{"compound": "orthorhombic Zr3Si3N8", "space_group": "Imm2, orthorhombic", "method": "DFT (PBE)", "ρ_calc [g cm⁻³]": 4.676, "mean nearest-neighbour distance [Å]": 1.809, "a-axis length [Å]": 6.379, "b [Å]": 6.953, "unit-cell edge length c [Å]": 7.526, "average distance from the Zr site to its first coordination shell [Å]": 2.215}
{"compound": "rhombohedral Zn3Be2S4Se", "space_group": "R3m, rhombohedral", "method": "DFT (PBEsol)", "ρ_calc [g cm⁻³]": 3.939, "mean nearest-neighbour distance [Å]": 2.198, "a-axis length [Å]": 3.680, "unit-cell edge length c [Å]": 45.43, "mean distance d_avg of the 4 nearest atoms from the Be site [Å]": 2.178}
{"compound": "trigonal TaScSe2Te2", "space_group": "P3m1, trigonal", "method": "PBE+D3(BJ)", "ρ_calc [g cm⁻³]": 7.092, "mean nearest-neighbour distance [Å]": 2.703, "a-axis length [Å]": 3.565, "unit-cell edge length c [Å]": 13.59, "mean distance d_avg of the 3 nearest atoms from the Se site [Å]": 2.588}
{"compound": "orthorhombic Al8LaBa", "space_group": "Cmmm, orthorhombic", "method": "DFT (PBE)", "ρ_calc [g cm⁻³]": 3.629, "mean nearest-neighbour distance [Å]": 2.805, "a-axis length [Å]": 6.359, "b [Å]": 11.10, "unit-cell edge length c [Å]": 6.383, "mean distance d_avg of the 16 nearest atoms from the La site [Å]": 3.502}
{"compound": "WP2", "space_group": "Cmc21", "method": "r2SCAN meta-GGA", "ρ_calc [g cm⁻³]": 9.204, "mean nearest-neighbour distance [Å]": 2.263, "a-axis length [Å]": 3.185, "b [Å]": 11.16, "unit-cell edge length c [Å]": 4.988, "d_min(W–any atom) [Å]": 2.486, "measured": "density 9.17 g/cm³ (MoP2 type), a = 3.164, c = 4.98 Å (orthorhombic Cmc2_1, powder X-ray diffraction, on the paper's own axes)"}
{"compound": "trigonal MoVN2", "space_group": "P-3m1, trigonal", "method": "DFT (PBEsol)", "ρ_calc [g cm⁻³]": 7.975, "mean nearest-neighbour distance [Å]": 2.079, "a-axis length [Å]": 2.779, "unit-cell edge length c [Å]": 5.444, "mean distance d_avg of the 6 nearest atoms from the V site [Å]": 2.053}
{"compound": "tetragonal Hg4CI4", "space_group": "I4/mmm, tetragonal", "method": "DFT (PBEsol)", "ρ_calc [g cm⁻³]": 9.561, "mean nearest-neighbour distance [Å]": 2.774, "a-axis length [Å]": 5.245, "unit-cell edge length c [Å]": 16.69, "average distance from the Hg site to its first coordination shell [Å]": 2.517}
{"compound": "NdAuCd", "space_group": "P63/mmc", "method": "DFT (PBEsol)", "ρ_calc [g cm⁻³]": 11.14, "mean nearest-neighbour distance [Å]": 2.959, "a-axis length [Å]": 4.867, "unit-cell edge length c [Å]": 6.596, "mean distance d_avg of the 3 nearest atoms from the Cd site [Å]": 2.810}
{"compound": "tetragonal Ti2SrBaO6", "space_group": "P4/mmm, tetragonal", "method": "r2SCAN meta-GGA", "ρ_calc [g cm⁻³]": 5.588, "mean nearest-neighbour distance [Å]": 2.130, "a-axis length [Å]": 3.956, "unit-cell edge length c [Å]": 7.909, "mean distance d_avg of the 6 nearest atoms from the Ti site [Å]": 1.978}
{"compound": "tetragonal ZrHfO4", "space_group": "P-4m2, tetragonal", "method": "DFT (PBEsol)", "ρ_calc [g cm⁻³]": 8.422, "mean nearest-neighbour distance [Å]": 2.072, "a-axis length [Å]": 3.573, "unit-cell edge length c [Å]": 5.153, "mean distance d_avg of the 4 nearest atoms from the Zr site [Å]": 2.073}
{"compound": "CsNaBeF4", "space_group": "P63", "method": "r2SCAN meta-GGA", "ρ_calc [g cm⁻³]": 3.212, "unit-cell edge length c [Å]": 9.373, "mean distance d_avg of the 9 nearest atoms from the Cs site [Å]": 3.125}
{"compound": "cubic TiBaO3", "system": "biaxially strained by -1.5% in the (001) plane", "method": "DFT (PBEsol)", "ρ_calc [g cm⁻³]": 6.268, "mean nearest-neighbour distance [Å]": 2.132, "distance from barium to the closest atom in its first coordination shell [Å]": 2.771, "largest Ba–ligand distance in the first coordination shell [Å]": 2.808, "strain along the (001) plane normal [%]": 1.104, "measured": "unstrained TiBaO3 (cubic, Pm-3m): density 6.02 g/cm³"}